Calculated properties

* tetragonal SrZnSbF [No. 129]: DFT (r2SCAN) volume 22 Å³/atom
* rhombohedral Ir3Te2Se6 [No. 148]: DFT (r2SCAN) volume 22 Å³/atom
* cubic Li2PdAl [No. 216]: DFT (r2SCAN) volume 14 Å³/atom; vs measured: volume 13.72 Å³/atom (diffraction)
* K2WBr4F2 [C2/m]: r²SCAN+U+rVV10 volume 26 Å³/atom
* Fe4RhAl5 [Pmmm]: DFT (r2SCAN) volume 13 Å³/atom
* orthorhombic MnCo3 [No. 71]: DFT (r2SCAN) volume 12 Å³/atom
* trigonal CsRb2Cl3 [No. 164]: r²SCAN+rVV10 volume 37 Å³/atom
* tetragonal ZrPd6Zn [No. 123]: DFT (r2SCAN) volume 15 Å³/atom
* orthorhombic Hf2RuRh [No. 51]: DFT (r2SCAN) volume 17 Å³/atom
* orthorhombic Ti4Ir3Zn [No. 69]: DFT (r2SCAN) volume 15 Å³/atom
* orthorhombic V3C2 [No. 63]: DFT (r2SCAN) volume 10 Å³/atom
* triclinic CsHg2AuCl8 [No. 2]: r²SCAN+rVV10 volume 30 Å³/atom
* monoclinic Ni4AmO8 [No. 12]: r²SCAN+U volume 12 Å³/atom
* orthorhombic V2PdPt3 [No. 25]: DFT (r2SCAN) volume 14 Å³/atom
* orthorhombic RhIrZn6 [No. 25]: DFT (r2SCAN) volume 14 Å³/atom
* Sr2Pt3SnGe4 [P-4m2]: DFT (r2SCAN) volume 21 Å³/atom
* monoclinic La2NiGaO6 [No. 12]: r²SCAN+U volume 12 Å³/atom
* Ba2Pt6ZnSn [C2/m]: DFT (r2SCAN) volume 23 Å³/atom
* K5Y2Si4O13F [P21/m]: DFT (r2SCAN) volume 15 Å³/atom
* triclinic Tl2AgCuF8 [No. 2]: r²SCAN+U volume 14 Å³/atom
* orthorhombic perovskite GdRhO3: DFT (r2SCAN) volume 12 Å³/atom
* tetragonal Au8Si [No. 139]: DFT (r2SCAN) volume 17 Å³/atom
* monoclinic Sr6Sc2Al4O15 [No. 5]: DFT (r2SCAN) volume 14 Å³/atom
* trigonal Zr2Cu3AuAl2 [No. 156]: DFT (r2SCAN) volume 16 Å³/atom
* Sr2Ag4Zn3 [Fmmm]: DFT (r2SCAN) volume 21 Å³/atom
* orthorhombic Zr6Co2Au [No. 71]: DFT (r2SCAN) volume 20 Å³/atom
* monoclinic Tl5Cu14Se10 [No. 12]: DFT (r2SCAN) volume 20 Å³/atom; vs measured: volume 20.10 Å³/atom (293 K, diffraction)
* K2MnPO3F4 [P21/c]: r²SCAN+U volume 16 Å³/atom; vs measured: volume 14.96 Å³/atom (293 K, diffraction)
* orthorhombic Rb(H2SeO3)(HSeO3) [No. 19]: DFT (r2SCAN) volume 14 Å³/atom; vs measured: volume 13.74 Å³/atom (diffraction)
* hexagonal Na2MgPb [No. 194]: DFT (r2SCAN) volume 28 Å³/atom; vs measured: volume 28.75 Å³/atom (293 K, diffraction)
* trigonal Cs3NaMn2I9 [No. 164]: r²SCAN+U+rVV10 volume 40 Å³/atom
* Rb2HgV2O7 [R-3m]: DFT (r2SCAN) volume 20 Å³/atom